Calculated properties

| crystal | space group | case | experimental value | theory | remark | result |
|---|---|---|---|---|---|---|
| tetragonal Cd3BN3 | P4/mmm | - | - | SevenNet-l3i5 (machine-learned potential) | - | E_f 0.17 eV/atom |
| Ca8Te3SeCl8 | C2/m | - | - | HSE06 | - | calculated band-gap energy 2.48 eV |
| tetragonal NbRuBa2O6 | P4/mmm | P4/mmm configuration, 33% heteroatomic pairs | - | r2SCAN | - | volumetric mass density 6.998 g/cc; mean nearest-neighbor separation 2.161 Å |
| trigonal SnHfS2Se2 | P-3m1 | - | - | r2SCAN+rVV10 | - | E_f -1.06 eV/atom |
| MoW3Te8 | P-1 | - | - | MACE-MPA-0 (machine-learned potential) | doubtful: it includes the strain energy of another functional's geometry | E_f -0.17 eV/atom |
| rhombohedral Ga2Zn3Se6 | R3 | biaxially strained by -1% in the (10-10) plane | - | r2SCAN | - | calculated band-gap energy 1.72 eV |
| monoclinic C4H4N8 | P21/c | - | a = 7.488, b = 5.266 Å (single crystal, 93 K, single-crystal X-ray diffraction, on the paper's own axes) | rVV10 | - | a 7.427 Å; b 5.251 Å; c-axis lattice parameter 9.268 Å; volumetric mass density 1.679 g/cc; mean nearest-neighbor separation 1.197 Å; β (conventional cell) 116.1 degrees |
| orthorhombic CuBa2O3 | Immm | biaxially strained by +2.4% in the (001) plane | - | r2SCAN | - | longest O bond length in the first coordination shell 2.107 Å; strain perpendicular to the (001) plane -1.708 % |
| monoclinic Ni4PtFe | C2/m | - | - | r2SCAN | - | DOS near EF (about ±0.2 eV) 0.638 states/eV per atom; degree of spin polarisation around EF -55.62 %; largest on-site spin moment 3.147 μ_B |
| tetragonal Mg2K3F7 | I4/mmm | - | - | PBEsol | - | atomic volume 13.9 Å³/atom |
| tetragonal Al2ZnTe4 | P-42m | - | - | mBEEF | - | calculated band-gap energy 2.12 eV |
| triclinic FeTl2BiO6 | P1 | spin spiral, turn angle 120° | - | PBEsol | - | magnetic moment per atom 0.00 Bohr magnetons per atom |
| In2Se | Fmm2 | at 4.5 GPa | - | HSE06 | - | calculated band-gap energy 0.00 eV |
| monoclinic Hg4PbS3Se2 | C2/m | - | - | PET-OMAD-S (machine-learned potential) | - | E_f -0.17 eV/atom |
| triclinic C18H10Cl2O2S2 | P-1 | P = 2 GPa | C18H10Cl2O2S2 (P-1) at ambient pressure: volume 11.20 Å³/atom (130 K, diffraction) | HSE06+D3 | - | atomic volume 10.2 Å³/atom |
| NbMoW4CN5 | Pm | - | - | r2SCAN | - | calculated band-gap energy 0.00 eV |
| rhombohedral Sn2MgPb2S5 | R-3m | - | - | PET-OMAD-S (machine-learned potential) | - | atomic volume 23.2 Å³/atom |
| rhombohedral Ti2WZr2C5 | R3m | - | - | PET-OMat-S (machine-learned potential) | - | B0 250 GPa |
| rhombohedral Cd5Mg2Se7 | R3m | - | - | PBEsol | - | calculated minimum direct energy gap 0.846 eV |
| SrPtBr6 | R-3 | - | - | r2SCAN | - | me* 1.89 m₀ |
| LuSc3C3 | Cc | - | - | HSE06 | - | calculated band-gap energy 1.03 eV |
| rhombohedral KHCl2 | R-3m | - | - | LDA | doubtful: it includes the strain energy of another functional's geometry | structural energy difference relative to the P21/m form -12.15 meV atom⁻¹ |
| orthorhombic Ga2In3As3Sb2 | Imm2 | under uniaxial strain of +3% in the [010] direction | - | MACE-MPA-0 (machine-learned potential) | - | strain energy 4.795 meV atom⁻¹; applied uniaxial stress (σ > 0 for tension) 1.724 GPa |
| cubic ordered Cd0.75Zn0.25Se | P-43m | in the unit cell of Cd3ZnS4 | - | PBEsol | - | mean nearest-neighbor separation 2.410 Å; average distance from the Se site to its 4 nearest neighbors 2.475 Å |
| ZnPbO3 | R32 | - | - | LDA | - | DOS near EF (about ±0.2 eV) 0.271 states/eV per atom; Voigt–Reuss–Hill shear modulus 50.39 GPa; Young's modulus E in the Hill approximation 136.8 GPa; C11 264.5 GPa; C12 152.9 GPa; C13 112.4 GPa |
| NaLiInGaS4 | C2 | - | - | MACE-MPA-0 (machine-learned potential) | - | E_f -0.90 eV/atom |
| tetragonal Hg2Ba2AsSbF2 | P4mm | - | - | PET-MAD-S 1.6 (machine-learned potential) | doubtful: the cell is unstable against strain in DFT | C44 20.12 GPa; ν_VRH 0.316; vL (polycrystal) 2.842 km s⁻¹; polycrystalline transverse sound velocity 1.473 km s⁻¹; θD from elastic constants 168.1 K |
| cubic CoTi | Pm-3m | under uniaxial strain of -2.4% in the [111] direction | - | r2SCAN | doubtful | largest on-site spin moment 1.379 μ_B |
| PtHg4Cu3 | Pmmm | - | - | PBEsol | without LO-TO splitting | highest phonon wavenumber at q = 0 (without LO–TO splitting) 159 1/cm |
| rhombohedral Co6Ir | R-3m | - | - | SevenNet-l3i5 (machine-learned potential) | - | E_f 0.04 eV/atom |
| tetragonal KHBr2 | I4/mcm | [001], [100] shear strain component = +3% | - | BEEF-vdW | - | calculated minimum direct energy gap 4.549 eV |
| MgPd4O8 | R-3m | +1.2% shear strain between [11-20] and [1-100] | - | HSE06 | doubtful | calculated band-gap energy 1.08 eV |